Computed values

- Au$_4$PbSiP$_4$ (Amm2, #38): vdW-DF2 density of states within about 0.2 eV of the Fermi energy 0.336 states/eV per atom
- ZrAs2 (Pnma), +4.5% shear strain between [100] and [010]: r2SCAN density of states within about 0.4 eV of the Fermi energy 0.171 states/eV per atom, energy relative to the unstrained structure 12.79 meV/atom, shear stress component 4.600 GPa
- SnC (P63mc): SevenNet-0 (machine-learned potential) V/N 16 Å³ per atom
- CrFeCo$_3$Cu$_3$ (P$\bar{4}$m2, #115): MACE-MPA-0 (machine-learned potential) V/N 12 Å³ per atom
- AlInGa₂Sb₄ (P222): r2SCAN (remark: doubtful) density of states within about 0.2 eV of the Fermi energy 0.376 states/eV per atom
- ErVPdGa3 (Cmcm): PBE V/N 18 Å³ per atom
- Sr$_2$ZrSnO$_6$ (I4/m, #87): HSE03 theoretical min. direct gap 5.283 eV
- In$_2$Ga$_2$SSe$_3$, 2D sheet, -1.5% biaxial strain in its plane: PBEsol (remark: doubtful) E$_{vac}$ − E$_{VBM}$ 6.0 eV
- Ag (Fm-3m), at 12 GPa: r2SCAN V/N 16 Å³ per atom; vs measured: Ag (Fm-3m) at ambient pressure: volume = 17.05 Å³/atom (293 K, diffraction)
- EuGeN$_2$ (P3m1, #156): SCAN V/N 16 Å³ per atom
- Hg$_2$Cd (I4/mmm, #139), on the lattice of Hf2Cd: PBE ⟨d$_{NN}$⟩ 3.100 Å, average Hg-site bond length (12 nearest neighbors) 3.157 Å
- Zn$_2$BiNbN$_4$ (Pm, #6), +1.5% biaxial strain in the (010) plane: PET-OMAD-S (machine-learned potential) V/N 13 Å³ per atom
- LiAgCl2 (R-3m), -1% uniaxial strain along [0001]: r²SCAN+rVV10 m$_h$* (harmonic average over directions) 1.037 m₀, energy relative to the unstrained structure 0.249 meV/atom, uniaxial stress (+ tensile, − compressive) -0.388 GPa
- WMoS$_2$Te$_2$ (P$\bar{6}$m2, #187): PBE+D3(BJ) (remark: without LO-TO splitting) highest optical phonon frequency at Γ 432 cm⁻¹
- SrPbTi$_2$O$_6$ (P4/mmm, #123): r2SCAN a-axis length 3.925 Å, cell length c 7.858 Å, theoretical density 6.673 g/cm^3, ⟨d$_{NN}$⟩ 2.121 Å, shortest center-to-vertex distance in the Pb coordination polyhedron 2.776 Å, distance from Pb to its farthest first-shell neighbor 2.803 Å
- stolzite (lead tungsten oxide): PBEsol elastic stiffness coefficient c$_{33}$ 95.33 GPa, elastic stiffness coefficient c$_{44}$ 23.68 GPa, Poisson's ratio (Hill) 0.346, v$_L$ (polycrystal) 3.574 km/s, v$_t$ (polycrystal) 1.732 km/s, elastic-constant Debye temperature T$_D$ 236.0 K
- Ge2PbC3, sheet: PBEsol density of states within about 0.2 eV of the Fermi energy 0.172 states/eV per atom
- Na$_2$PtO$_2$ (Immm, #71), +1.5% uniaxial strain along [001], other dimensions held: PBEsol energy relative to the unstrained structure 0.824 meV/atom, uniaxial stress (+ tensile, − compressive) 1.723 GPa
- Pb$_3$ZnO$_4$ (Cm, #8): LDA m$_h$* (harmonic average over directions) 0.469 m₀
- NiCu$_2$Zn (P4/mmm, #123), -0.8% biaxial strain in the (001) plane: CHGNet 0.3.0 (machine-learned potential) energy relative to the unstrained structure 0.591 meV/atom, ⟨σ$_∥$⟩ (tension positive) -1.059 GPa
- PbSiCO (P3m1): rev-vdW-DF2 theoretical density 7.506 g/cm^3, ⟨d$_{NN}$⟩ 1.944 Å, a-axis length 3.205 Å, cell length c 6.549 Å, average Si-site bond length (4 nearest neighbors) 1.852 Å
- MgCdSSe (P3m1, #156), +2.4% uniaxial strain along [11-20]: GLLB-SC theoretical bandgap 3.1 eV
- hafnium zirconate (Cmmm, #65): PBEsol theoretical min. direct gap 3.677 eV
- MnFe$_2$Pd (P$\bar{6}$m2, #187): PBE (remark: doubtful) density of states within about 0.2 eV of the Fermi energy 1.236 states/eV per atom, average electron speed at the Fermi level 2.634 10⁵ m/s, spin polarisation in the vicinity of the Fermi level -15.33 %, largest single-site spin moment (m$_{max}$) 2.064 μ_B, Drude plasma energy ħω_p averaged over directions 4.964 eV, ω$_p$ (basal plane) 5.444 eV